DFT results

Compound  Symmetry  Case  experiment  Theory  Remark  V/N [Å3/atom]
ZrTi2Os3  P-3m1  -  -  DFT (LDA)  -  14.9
YAsO2S  P3m1  -  -  r²SCAN+rVV10  -  15.5
BeMg2S3  Cc  -  -  r²SCAN+D3(BJ)  -  19.3
Y2Se3 (diyttrium triselenide)  C2/c  -  -  DFT-r2SCAN  -  28.9
3R-tungsten(IV) sulfide  R3m  +2.4% [1-100] uniaxial strain  unstrained WS2 (R3m): volume = 17.74 Å³/atom (diffraction)  rev-vdW-DF2  -  18.2
D019 Co3W  -  -  volume = 11.69 Å³/atom (diffraction)  EAM (force field)  -  12.1
BaF6NaRb2  Fm-3m  -  -  PET-MAD-S 1.6 (machine-learned potential)  -  20.3
CsKRb2Te2  P-3m1  -  -  DFT-r2SCAN  -  43.4
HfPd6Zn  P4/mmm  -0.75% equibiaxial strain in (001)  -  SevenNet-0 (machine-learned potential)  -  15.7
Li2BaCaP2  P-3m1  -  -  DFT-r2SCAN  -  22.1
Ca2AuZn6  P-3m1  -  -  optB88-vdW  -  18.6
GeMg2Rh2  C2/m  -  -  N12  -  16.5
NiO (nickelous oxide)  R-3m  -  NiO (Fm-3m): volume = 9.11 Å³/atom (diffraction)  rigid-ion Morse (force field)  -  9.2
HO2Rh  Pmn21  -  -  rVV10  -  9.8
MgSeTeY  Cm  -  -  DFT-HSE06  -  24.8
Ag2Cl6NaSc  R3  +0.75% equibiaxial strain in (0001)  -  PET-OMAD-S (machine-learned potential)  -  23.4
chalcopyrite silver gallium ditelluride  -  -  volume = 29.51 Å³/atom (diffraction)  DFT-PBEsol  -  29.9
PtTi3Zn2  P4mm  -  -  DFT-HSE06  -  15.6
CoGeHfMn  F-43m  -  -  DFT-r2SCAN  -  13.3
ordered Sn0.4Si0.6  R-3m  -  -  r²SCAN+rVV10  -  25.5
F4La2S2Sr  I4/mmm  -  -  AM05  -  17.7
alpha-aluminium trifluoride  R-3c  -  volume = 10.90 Å³/atom (diffraction)  DFT-PBEsol  -  11.0
AlHf2Ti  P4/mmm  -  -  SCAN+rVV10  -  18.5
Br2CdCl4CsIn  C2  -  -  LDA+U  -  32.5
AlBiTeZn  R3m  -  -  DFT-r2SCAN  -  30.4
SrRu2As2  I4/mmm  -  -  DFT-HSE06  -  19.5
trigonal barium silicide  P-3m1  +0.75% equibiaxial strain in (10-10)  unstrained BaSi2 (P-3m1): volume = 25.20 Å³/atom (diffraction)  DFT-r2SCAN  -  25.8
Cu2ZnGeTe4  I-4  -1.5% biaxial strain in the (001) plane  -  revM06  -  27.3
N3Nb4Ti2  Cm  -  -  DFT-r2SCAN  -  13.0
ordered GeS1.5Se0.5  Pm  -  -  r²SCAN+rVV10  -  20.6
GeI6Na2Sn  R3  -  -  HISS  doubtful: this method may have relaxed the cell to another structure than the given one  41.2
Po3S4Se2  P1  -  -  SCAN+rVV10  -  27.4